Simulation summary

[HSE06@PBE] vacancy-ordered double perovskite rubidium hexachloroplatinate, V_{Pt}[0] center, simulation box of 36 atoms: calculated largest eigenvalue gap in the neighborhood of the Fermi level = 2.194 eV, calculated energy gap between occupied and unoccupied states = 2.194 eV
[DFT (LDA)] Na₂PdC₂ in P3̄m1, no. 164, (112̄0) slab, 4.5 Å thick film: EA = 2.25 eV
[MACE-MPA-0 (machine-learned potential)] Ti₄Pt₄Sn₃Pb in P4̄3m, no. 215: formation energy per atom = -0.76 eV/atom
[PBE+D3(BJ)] PtSeTe in P3m1, sheet, 2 layers: DOS within ~0.2 eV of E_F = 0.343 states/eV per atom
[MACE-MPA-0 (machine-learned potential)] Na₃LiNb₄N₈ in R3̄m, no. 166 (remark: doubtful: the cell and its end members may not have kept one structure): mixing energy relative to NaNbN₂ and LiNbN₂ in the R3̄m structure = 14.42 meV atom⁻¹
[DFT-PBEsol] cation-ordered wurtzite Zn₃WN₄: length of lattice vector a = 6.496 Å, lattice parameter b = 5.620 Å, lattice parameter c = 5.306 Å, D_calc = 7.475 g/cm^3, avg. NN distance r_NN = 1.929 Å, mean interatomic distance between tungsten and its 4 nearest neighbouring atoms = 1.878 Å [lab value: a = 6.56, b = 5.681, c = 5.324 Å (synchrotron powder XRD, on the paper's own axes)]
[GW (G0W0@PBE)] K₂AlInTe₄ in I4̄2m, no. 121: calculated E_g = 2.20 eV
[r²SCAN+D3(BJ)] InGaSe₂ in P3m1, no. 156, two-dimensional crystal, layer count 1: avg. NN distance r_NN = 2.556 Å, z_max − z_min of the atomic positions = 5.074 Å, length of lattice vector a = 3.876 Å
[DFT (LDA)] Li₆VCl₈ in Fm3̄m, no. 225: magnetization M = 0.20 Bohr magnetons per atom
[DFT (LDA)] As₂Sb₂Se₃Te₃ in Cm, no. 8: V/N = 26.7 Å³/atom
[DFT (LDA)] InGaPAs in R3m, (11-20) surface, 6.2 Å film: EA = 4.77 eV
[DFT-PBEsol] Ge₂Al₂S₅ in P3̄m1, no. 164, two-dimensional crystal, layer count 1: ionization potential = 5.41 eV
[vdW-DF-cx] Ba-122 (Ba122): DOS within ~0.4 eV of E_F = 0.822 states/eV per atom
[DFT-PBEsol] CrMnAs₂ in Pmc2₁, no. 26, (010) slab, 18.2 Å thick film: surface energy σ = 2.31 J m⁻²
[DFT-PBE] Ti₂GaAl in P4/mmm, no. 123, (110) slab, 4.0 Å thick film: DOS within ~0.2 eV of E_F = 2.159 states/eV per atom
[DFT-PBEsol] KAuS in Cmcm, no. 63, (100) slab, 12.5 Å thick film: EA = 2.57 eV